Computed values

When NaAuS₂O₈ (space group P2₁/c) is calculated with HSE, the unit cell dimension a is 4.732 angstrom, the b is 8.645 angstrom and the lattice constant c is 9.296 angstrom. In the lab, it shows a = 4.691, b = 8.459 Å (single crystal, single-crystal structure determination in P21/n, on the paper's own axes). We ran r²SCAN on ordered Sn₀.₂₅Ge₀.₇₅ (space group Cmcm) and found that its unit cell dimension a is 8.357 angstrom, its b is 11.84 angstrom and its lattice constant c is 4.170 angstrom. We ran r²SCAN on IrRhNi2 (space group I-4m2) and found that its unit cell dimension a is 3.621 angstrom and its lattice constant c is 7.469 angstrom. When Cd₂HfSnO₆ (space group R3) is calculated with r²SCAN, the unit cell dimension a is 5.534 angstrom and the lattice constant c is 14.21 angstrom. When ScTiNi2 (space group P4/mmm) is calculated with r²SCAN, the unit cell dimension a is 3.025 angstrom and the lattice constant c is 6.370 angstrom. We ran r2SCAN+rVV10 on the Cl_Se defect in PtPdTe₂Se₂ (space group P2₁/c) (1 in 8) and found that its unit cell dimension a is 6.440 angstrom, its b is 6.363 angstrom, its lattice constant c is 6.451 angstrom, its doped-site bond distance d_avg, averaged over the 3 nearest neighbours is 2.672 angstrom and its volume change per atom is 0.413 %. When the Si_Ga defect in AgCd₂GaSe₄ (space group Pm) (1 in 4) is calculated with r²SCAN, the unit cell dimension a is 6.927 angstrom, the b is 4.278 angstrom, the lattice constant c is 7.375 angstrom, the doped-site bond distance d_avg, averaged over the 4 nearest neighbours is 2.361 angstrom and the volume change per atom is 0.303 %. When SrMgPdSi2 (space group I-4m2) is calculated with r²SCAN, the unit cell dimension a is 4.270 angstrom, the lattice constant c is 10.85 angstrom, the volumetric mass density is 4.609 g/cm3, the average distance from each atom to its closest neighbor is 2.650 angstrom and the min. internuclear distance is 2.381 angstrom. When the Pb_Mn defect (site 2 of 2) in CrMn₃S₆ (space group R-3) (1 in 9) is calculated with r²SCAN, the unit cell dimension a is 6.175 angstrom, the lattice constant c is 16.71 angstrom, the doped-site bond distance d_avg, averaged over the 6 nearest neighbours is 2.769 angstrom and the volume change per atom is 4.308 %. When the In_Al defect (site 2 of 2) in NbPt₁₂Al₃ (space group P4/mmm) (1 in 6) is calculated with r²SCAN, the unit cell dimension a is 3.934 angstrom, the lattice constant c is 15.67 angstrom, the doped-site bond distance d_avg, averaged over the 12 nearest neighbours is 2.821 angstrom and the volume change per atom is 1.218 %. We ran GGA-PBEsol on Cd₂Hg₂S₃Se (space group Pm) and found that its unit cell dimension a is 5.925 angstrom, its b is 4.186 angstrom, its lattice constant c is 8.373 angstrom, its volumetric mass density is 6.406 g/cm3, its average distance from each atom to its closest neighbor is 2.548 angstrom and its cell angle beta (conventional cell) is 90.02 deg. When Cr substituting for Fe in Fe3Te8 (space group R-3) (1 in 9) is calculated with r²SCAN, the unit cell dimension a is 9.265 angstrom, the lattice constant c is 11.07 angstrom, the doped-site bond distance d_avg, averaged over the 6 nearest neighbours is 2.747 angstrom and the volume change per atom is 1.509 %. When H₆PNO₄ (space group I-42d) is calculated with r²SCAN, the unit cell dimension a is 7.343 angstrom and the lattice constant c is 7.618 angstrom. In experiments on it, a = 7.48, c = 7.56 Å (KH2PO4 type). When the Mg_Cd defect in CdIn₂O₄ (space group I4₁/amd) (1 in 4) is calculated with r²SCAN, the unit cell dimension a is 6.461 angstrom, the lattice constant c is 9.144 angstrom, the doped-site bond distance d_avg, averaged over the 4 nearest neighbours is 2.062 angstrom and the volume change per atom is -1.985 %. We ran r²SCAN on TiS₂ (space group I4₁/amd) and found that its unit cell dimension a is 6.944 angstrom and its lattice constant c is 9.780 angstrom. We ran r²SCAN on the Pt_In defect in CuInTe₂ (space group I-42d) (1 in 8) and found that its unit cell dimension a is 6.220 angstrom, its lattice constant c is 12.26 angstrom, its doped-site bond distance d_avg, averaged over the 4 nearest neighbours is 2.619 angstrom and its volume change per atom is -2.227 %.